Calculated properties

Compound; Space group; System; Functional; Remark; Calculated energy band gap [eV]; experimental value
Mg2Cd3S3Te2; R3m; (11-20) surface, 6.4 Å film; sX-LDA; -; 2.18; -
BeGeAs2; I-42d; (110) surface, 15.3 Å film; TASK; -; 0.74; -
Ag2BaSSe2SnTe; #1; -; HSE06 hybrid DFT; -; 1.08; -
C2NiSc(1 0 0); #129; 5.0 Å film; HSE06 hybrid DFT; -; 0.00; -
Ge4VW; #12; -; DFT (PBEsol); -; 0.00; -
tetragonal NbO4Y(1 0 1); -; 9.3 Å film; vdW-DF2; doubtful: the cells may differ in a second way, such as a distortion that only some of them made, so their differences needn't come from the stated change; 3.59; bulk NbO4Y (monoclinic fergusonite, C2/c): band gap 4.56 eV (powder, 300 K, diffuse reflectance)
Au2BaCa2(0 1 0); #36; 14.6 Å film; DFT (PBEsol); -; 0.00; -
KLiO(0 0 1); #64; 12.8 Å film; HSE06 hybrid DFT; -; 3.24; -